{"compound": "tetragonal Ni3Pt4Cu", "space_group": "P4/mmm", "system": "+3% strain along [001], no Poisson relaxation", "method": "DFT (r2SCAN)", "magnetic moment [μ_B/atom]": 0.53}
{"compound": "triclinic C15H10O2", "space_group": "P-1", "system": "2 GPa", "method": "HSE06+D3(BJ)", "computed lowest direct band-gap energy E_dir [eV]": 2.327}
{"compound": "tetragonal Cr2NiAu", "space_group": "P4/mmm", "system": "uniaxial strain ∥ [110]: +2.4%", "method": "hybrid DFT (HSE06)", "DOS within ~0.4 eV of E_F [states/eV per atom]": 0.380, "near-E_F spin polarization [%]": -10.46, "maximum local spin moment [μ_B]": 3.910}
{"compound": "trigonal TiRuAl3", "space_group": "P3m1", "method": "MS-PBEl", "reflectance at 589 nm [%]": 49.66, "refractive index at 589 nm": 3.355, "imaginary part of the refractive index at 589 nm": 2.773, "refractive index at 193 nm": 1.517, "imaginary part of the refractive index at 193 nm": 2.466}
{"compound": "tetragonal Fe3Pt12Cu", "space_group": "P4/mmm", "method": "DFT-LDA", "remark": "not the ground state; doubtful: it includes the strain energy of another functional's geometry", "E_form [eV/atom]": -0.13}
{"compound": "tetragonal Ti2Nb3Cu5", "space_group": "P4/mmm", "method": "vdW-DF3-opt1", "E_form [eV/atom]": 0.01}
{"compound": "monoclinic C22H14N2", "space_group": "P21/c", "system": "6 GPa", "method": "HSE06+D3(BJ)", "computed lowest direct band-gap energy E_dir [eV]": 2.572}
{"compound": "cubic Ba2CoWO6", "space_group": "Fm-3m", "method": "DFT (r2SCAN)", "lattice constant a [Å]": 8.089, "calculated density [g/cc]": 7.697, "mean distance to the closest neighbouring atom [Å]": 2.140, "measured": "a = 8.106 Å (cubic double perovskite, rock-salt ordered, 300 K, neutron powder diffraction)"}
{"compound": "Sr4As2ClBr", "space_group": "P1", "method": "MACE-MPA-0 (machine-learned potential)", "bulk modulus K [GPa]": 28}
{"compound": "triclinic C22H12S4", "space_group": "P-1", "method": "r²SCAN+rVV10", "remark": "doubtful: the cell isn't fully relaxed", "E_form [eV/atom]": 0.02}
{"compound": "orthorhombic BaFe2Ga5", "space_group": "Immm", "method": "DFT (PBEsol)", "V/N [Å³/atom]": 18.3}
{"compound": "monoclinic ZrPd3Ge2Si2", "space_group": "Pm", "method": "MACE-MPA-0 (machine-learned potential)", "remark": "doubtful: it relaxed to a cell whose proportions differ from the given one's by over 8%", "arithmetic mean of the Voigt and Reuss shear moduli [GPa]": 27.13, "Hill-averaged Young's modulus [GPa]": 75.04, "VRH Poisson's ratio": 0.383, "polycrystalline longitudinal sound velocity [km s⁻¹]": 4.324, "polycrystalline transverse sound velocity [km s⁻¹]": 1.884, "θ_D from elastic constants [K]": 248.3}
{"compound": "tetragonal CuInSn", "space_group": "P4mm", "method": "PET-OMAD-S (machine-learned potential)", "c44 [GPa]": 3.63, "VRH Poisson's ratio": 0.459, "polycrystalline longitudinal sound velocity [km s⁻¹]": 2.799, "polycrystalline transverse sound velocity [km s⁻¹]": 0.770, "θ_D from elastic constants [K]": 95.68}
{"compound": "Mo2GaC MAX phase", "space_group": "P63/mmc", "system": "-2.4% uniaxial strain along [0001]", "method": "DFT (r2SCAN)", "V/N [Å³/atom]": 13.2}
{"compound": "tetragonal Cd3Ni4Si", "space_group": "P4/mmm", "system": "9 GPa", "method": "DFT (r2SCAN)", "DOS within ~0.2 eV of E_F [states/eV per atom]": 0.374}
{"compound": "montroydite (mercury(II) oxide)", "system": "uniaxial strain ∥ [010]: -0.8%", "method": "HSE06+BSE", "median optical excitation energy [eV]": 5.475}